crystal; symmetry; theory; remark; highest Γ-point phonon frequency [cm⁻¹]; experiment
fluorite-type CoSi2; Fm-3m; r2SCAN; without LO-TO splitting; 348; -
NiO; P3m1, #156; PBEsol; without LO-TO splitting; 477; NiO (R-3m): highest zone-centre phonon 398.6 cm⁻¹ (295 K, infrared reflectivity)